formula & symmetry & measured & method & result \\
\hline
AlO₆ScY₂ & No. 14 & - & r2SCAN meta-GGA & mass density 5.12 g cm⁻³; decomposition energy ΔEd (compound minus competing phases) 31 meV atom⁻¹; E_coh per atom 7.02 eV/atom \\
NO₅P & No. 53 & - & r2SCAN+rVV10 & magnetic moment per atom 0.00 Bohr magnetons per atom \\
strontium fluoride & No. 189 & SrF2 (Fm-3m): volume 15.54 Å³/atom (diffraction) & r2SCAN meta-GGA & average volume per atom 14.5 Å³/atom \\
AgF₁₄Fe₄ & No. 11 & - & r2SCAN+U & average volume per atom 15.1 Å³/atom \\